According to r2SCAN+U, barium iron tantalate [Fm-3m, no. 225] has a cell volume per atom of 13.4 Å³/atom. At the r2SCAN+rVV10 level, defect chalcopyrite HgAl2Te4 shows a cell volume per atom of 32.1 Å³/atom. According to r2SCAN+rVV10, melonite (nickel ditelluride) has a cell volume per atom of 22.6 Å³/atom. As measured, it has a volume of 22.94 Å³/atom (diffraction). At the DFT (r2SCAN) level, KMgH9C2O10 [P-1] shows a cell volume per atom of 9.1 Å³/atom.